DFT results

crystal & space group & case & method & remark & result & measured \\
\hline
orthorhombic YbPtGe & No. 62 & - & OFR2 & doubtful: it includes the strain energy of another functional's geometry & ΔE$_{f}$ -1.1 eV atom⁻¹ & - \\
tetragonal Bi$_{2}$O$_{2}$Se & No. 139 & point defect In$_{Bi}$, 1 in 10 & HSE & - & energy of substitution -0.3 eV & - \\
monoclinic Mg$_{2}$CdZnS$_{4}$ & No. 8 & - & r²SCAN & - & shortest nearest-neighbor distance 2.343 angstrom & - \\
orthorhombic Y$_{6}$Rh$_{5}$Pd & No. 65 & - & GGA-PBEsol & - & calculated band gap E$_{g}$ 0.0 eV & - \\
monoclinic LuO$_{2}$(010) surface & No. 12 & 3.6 Å film & GGA-PBEsol & - & ionization energy 4.9 eV & - \\
tetragonal TiAuIn$_{2}$ & No. 123 & neutral point defect V$_{Ti}$, 32-atom cell & GGA-PBEsol & - & D(E) averaged from about 0.4 eV below to about 0.4 eV above E$_{F}$ 0.558 states/eV per atom & - \\
TiSiO4 & F-43m & neutral Si vacancy, 24-atom cell & r²SCAN & - & net spin magnetisation per cell 4 Bohr magnetons & - \\
tetragonal perovskite SnTiO$_{3}$ & No. 99 & point defect Al$_{Sn}$, 25% Al & DD-r2SCANH & - & calculated widest gap in the density of states around E$_{F}$ 1.645 eV; calculated energy gap between occupied and unoccupied states 0.904 eV; net spin magnetisation per cell 0.991 Bohr magnetons; largest local magnetic moment (spin contribution) 0.349 Bohr magnetons & undoped SnTiO3 (R-3): band gap = 1.82 eV (powder, diffuse reflectance) \\
orthorhombic Pd$_{2}$B & No. 58 & point defect In$_{Pd}$, 1 in 16 & DFT-LDA & doubtful: it includes the strain energy of another functional's geometry & energy of substitution 1.5 eV & - \\
orthorhombic Sc$_{3}$NiCu$_{2}$ & No. 65 & - & DFT-LDA & - & D(E) averaged from about 0.2 eV below to about 0.2 eV above E$_{F}$ 0.737 states/eV per atom & - \\
MgCN2 & R-3m & - & DSH & - & calculated widest gap in the density of states around E$_{F}$ 6.709 eV; calculated energy gap between occupied and unoccupied states 6.709 eV & - \\
orthorhombic Ir$_{4}$AgRh$_{2}$ & No. 38 & - & DFT-LDA & - & calculated band gap E$_{g}$ 0.0 eV & - \\
tetragonal Sc$_{3}$Au$_{2}$Cu(101) surface & No. 123 & 6.3 Å film & MACE-MPA-0 (machine-learned potential) & - & specific surface energy 1.3 J/m^2 & - \\
Mg2SeTe & Cm & In substituting for Mg (site 4 of 4), 1 in 16 & r2SCAN+D3(BJ) & doubtful: it includes the strain energy of another functional's geometry & energy of substitution 2.4 eV & - \\
Ba3Ru2NiO9 & P-3m1 & Re substituting for Ru, 1 in 4 & r2SCAN+rVV10 & not the ground state & net spin magnetisation per cell 11 Bohr magnetons; largest local magnetic moment (spin contribution) 1.708 Bohr magnetons & - \\
KTlI2 & R-3m & (11-20) surface, 7.4 Å film & GGA-PBEsol & - & conduction band minimum below the vacuum level 2.5 eV & - \\